DFT results

[r2SCAN] AgLaO2 (space group #166), +2% [0001] uniaxial strain (remark: without LO-TO splitting): top zone-centre optical mode = 560 cm^-1
[r2SCAN] SnS, sheet (remark: doubtful: it relaxed to a cell whose proportions differ from the given one's by over 8%; without LO-TO splitting): top zone-centre optical mode = 315 cm^-1
[r2SCAN] AlGaIn2Se6 (space group #187) (remark: without LO-TO splitting): top zone-centre optical mode = 356 cm^-1
[PBE] wurtzite AsIn (space group #186), -2% (0001) biaxial strain (remark: without LO-TO splitting): top zone-centre optical mode = 210 cm^-1; vs experimental value: AsIn (P63mc): highest zone-centre phonon = 217.2 cm⁻¹ (nanostructure, 78 K, Raman scattering)
[PBEsol] NaCl-type SeSn, +1.6% (001) biaxial strain, out-of-plane dimension fixed (remark: without LO-TO splitting): top zone-centre optical mode = 29 cm^-1
[PET-OMAD-S (machine-learned potential)] As3LiMg4 (space group #187) (remark: without LO-TO splitting): top zone-centre optical mode = 494 cm^-1
[SevenNet-0 (machine-learned potential)] As3GaInTi (space group #156) (remark: without LO-TO splitting): top zone-centre optical mode = 250 cm^-1
[r2SCAN] L12 Pt3Sn (space group #221), 7.5 GPa (remark: without LO-TO splitting): top zone-centre optical mode = 187 cm^-1
[r2SCAN] B2 RuSi, 3 GPa (remark: without LO-TO splitting): top zone-centre optical mode = 247 cm^-1
[PET-OMat-S (machine-learned potential)] Se2Sn, atomically thin sheet (remark: without LO-TO splitting): top zone-centre optical mode = 251 cm^-1
[PBE] PdTe2 (space group Pa-3) (remark: without LO-TO splitting): top zone-centre optical mode = 149 cm^-1
[PET-OMat-S (machine-learned potential)] Ge2PdW (space group #4) (remark: without LO-TO splitting): top zone-centre optical mode = 254 cm^-1